First-principles data

Formula, Symmetry, System, Theory, Calculated energy band gap [eV], experimental value
antiperovskite Sr3PbO, Pm-3m, -, HSEsol, 0.20, -
Sc3In3Ga2BAl3N12, P3, -, HSE06 hybrid DFT, 2.37, -
Al2InYO6, R3, -, GW (G0W0 from PBE), 4.99, -
1T-SnSe2, P-3m1, "sheet, 5 layers", PBE+D3, 0.52, bulk SnSe2 (P-3m1): band gap 1.02 eV
Ga2TeSe, P3m1, "2D slab, N = 3 layers", revPBE+D3(BJ), 0.95, "GaTe0.5Se0.5 (alloy, monoclinic, C2/m): band gap 1.8 eV (nanostructure, photoluminescence)"
Hg4S2SeTe, Cm, "(010) surface, 8.6 Å slab", DFT-LDA, 0.94, -
Bi2Na2S3O, Imm2, -, HSE06@PBE, 0.44, -
α-quartz SiO2, -, "(0001) surface, 9.1 Å slab", HSE06@PBE, 5.65, "bulk SiO2 (quartz, P3121): band gap 9.0 eV (approximate)"